DFT results

ordered Mg0.6Zn0.4O in R-3m, #166, +3% strain along the [0001] axis, no transverse cell relaxation / DFT-LDA / mh* (harmonic average over directions): 1.150 m₀
beta-tin(IV) nitride in P6_3/m, #176, (0001) in-plane biaxial strain of -2% / DFT (PBE) / E_strained − E_unstrained: 8.807 meV atom⁻¹ / mean in-plane normal stress in the tension-positive convention: -4.045 GPa
CO2 in Ima2 / MACE-MPA-0+D3(BJ) (machine-learned potential) / cell volume per atom: 9 Å³ per atom [observed: CO2 (Pa-3): volume 14.82 Å³/atom (150 K, diffraction)]
BiSeBr (bismuth selenobromide) in Pnma, #62 / GW (G0W0 from PBE) (remark: doubtful: the step to a band edge, which was taken from another method's bands, may not hold here) / calculated Eg (direct): 2.222 eV [observed: BiSeBr (Pnma): smallest direct gap 1.54 eV (film, room-temperature photoluminescence peak)]